We ran PBEsol on ordered Ge0.75Si0.25 in P-6m2, No. 187 and found that its a-axis length is 3.966 Å, its cell length c is 13.01 Å, its density is 4.608 g/cm^3, its average nearest-neighbor distance ⟨dNN⟩ is 2.418 Å, its shortest bond length from Si to its first coordination sphere is 2.372 Å and its longest center-to-vertex distance in the Si coordination polyhedron is 2.422 Å.
We ran vdW-DF on Ta4GeC3 in P-43m, No. 215 (+1.5% strain applied along the [001] axis) and found that its density of states within about 0.2 eV of the Fermi energy is 0.369 states/eV per atom, its strain energy Es is 1.734 meV/atom and its uniaxial stress σ (positive in tension) is 2.157 GPa.
When Mn2SnMoO7 in Cm, No. 8 ((001)-plane biaxial strain: +1%) is calculated with LDA, the mean atomic volume is 13.5 A^3/atom.
When ordered MoSe1.5Te0.5 in P3m1, No. 156 is calculated with rSCAN, the theoretical smallest direct gap is 1.153 eV. Experiment gives MoSe1.5Te0.5 (alloy, P63/mmc) an optical gap of 1.42 eV (1 layer, photoluminescence peak).
We ran rev-vdW-DF2 on PbTi4C3Ge2 in R3m, No. 160 (6 GPa) and found that its mean atomic volume is 16.2 A^3/atom.
When zinc-blende Sn0.5Ge0.5 is calculated with PBE (remark: doubtful: it includes the strain energy of another functional's geometry), the ΔHf is 0.04 eV per atom.
We ran PET-OMat-S (machine-learned potential) on Cu2Cr2PAs in P4mm and found that its mean atomic volume is 13.2 A^3/atom.
When Sr2GaTaO6 in I4/m (+0.5% biaxial strain in the (001) plane) is calculated with PBE, the mean atomic volume is 12.7 A^3/atom. In experiments on unstrained Sr2GaTaO6 (I4/m), the volume is 12.27 Å³/atom (298 K, diffraction).
We ran MS2 on HfSi in Cmmm, No. 65 and found that its theoretical Eg is 0.00 eV.
When ThCr2Si2-type BaCo2As2 in I4/mmm, No. 139 is calculated with RPBE, the mean atomic volume is 20.8 A^3/atom.
We ran PBE on Ba2ZrTiO6 in P4mm (-1.5% biaxial strain in the (110) plane) and found that its a-axis length is 4.141 Å, its cell length c is 8.121 Å, its density is 6.081 g/cm^3, its average nearest-neighbor distance ⟨dNN⟩ is 2.185 Å, its shortest bond length from Zr to its first coordination sphere is 2.070 Å and its longest center-to-vertex distance in the Zr coordination polyhedron is 2.126 Å.
When Au2AgSn3 in R-3c, No. 167 is calculated with PBE, the ΔHf is -0.06 eV per atom.
When a sheet of In2TeSe (+2% biaxial strain in its plane) is calculated with HSE06@PBE, the theoretical smallest direct gap is 1.558 eV.
We ran GFN1-xTB (tight binding) on α-Sn in Fd-3m and found that its isotropic shear modulus μ (Hill approximation) is 17.62 GPa, its E_VRH is 48.07 GPa, its elastic constant C11 is 74.48 GPa, its elastic constant C12 is 50.95 GPa, its elastic constant C44 is 23.10 GPa and its Poisson's ratio νH in the Hill approximation is 0.364. In the lab, it shows a C11 of 69 GPa (gray tin, 300 K), a C12 of 29.3 GPa (semiconducting form) and a C44 of 36.2 GPa (inelastic neutron scattering). In the lab, Sn (I41/amd) shows a Poisson's ratio of 0.34 (298 K). In the lab, Sn (tetragonal, I41/amd) shows a shear modulus of 20.38 GPa (polycrystal). In the lab, Sn (β, I41/amd) shows a Young's modulus of 50 GPa.
When Zn3S2Se in Cm, No. 8 (-1.6% strain applied along the [100] axis) is calculated with r2SCAN, the mean atomic volume is 20.5 A^3/atom.
We ran PBE+D3 on ordered AlP0.5As0.5 in P3m1, No. 156 ((11-20)-plane biaxial strain: -4.5%) and found that its mean atomic volume is 20.7 A^3/atom.
When ordered MoAs0.5P0.5 in P-6m2, No. 187 is calculated with r2SCAN, the ΔHf is -0.49 eV per atom.
We ran PBE+rVV10L on cubic PbTiO3 in Pm-3m (remark: without LO-TO splitting) and found that its highest phonon wavenumber at q = 0 (without LO–TO splitting) is 474 1/cm. As measured, PbTiO3 (tetragonal, P4mm) has a highest zone-centre phonon of 794 cm⁻¹ (single crystal, A1(LO3) mode, Raman).
We ran PBE on beta-Li3PO4 in Pmn21 (-0.75% biaxial strain in the (100) plane) and found that its minimum optical phonon frequency ω_min at the Γ point (imaginary modes negative) is 160.6 1/cm, its average high-frequency dielectric constant is 2.534 and its orientationally averaged refractive index in the long-wavelength limit is 1.592. Measurements on unstrained Li3PO4 (Pmn21) find a refractive index of 1.557 (at 589 nm, middle principal value, optical mineralogy).
We ran revPBE on PbZrO3 in Pnma, No. 62 (remark: doubtful: it includes the strain energy of another functional's geometry) and found that its relative energy vs. the Amm2 polymorph is 10.25 meV/atom.
We ran r2SCAN on ordered PdGe0.5Si0.5 in P4mm, No. 99 (sheared by +0.75% between the [110] and [001] axes) and found that its average nearest-neighbor distance ⟨dNN⟩ is 2.496 Å, its shortest bond length from Ge to its first coordination sphere is 2.487 Å and its longest center-to-vertex distance in the Ge coordination polyhedron is 2.604 Å.
When ordered Hf0.5Zr0.5N in C2/m, No. 12 is calculated with WC, the density of states within about 0.2 eV of the Fermi energy is 0.258 states/eV per atom.
When Fe6AlBiN2 in Fm-3m is calculated with HSE06, the magnetic moment per atom is 1.46 μB/atom.
When WSSe in Cm, No. 8 (+1.6% (100) biaxial strain, out-of-plane dimension fixed) is calculated with GFN1-xTB (tight binding), the theoretical Eg is 1.47 eV. Experiment gives WSSe (P3m1) an optical gap of 1.89 eV (film, 1 layer, 4 K, reflectance contrast and photoluminescence).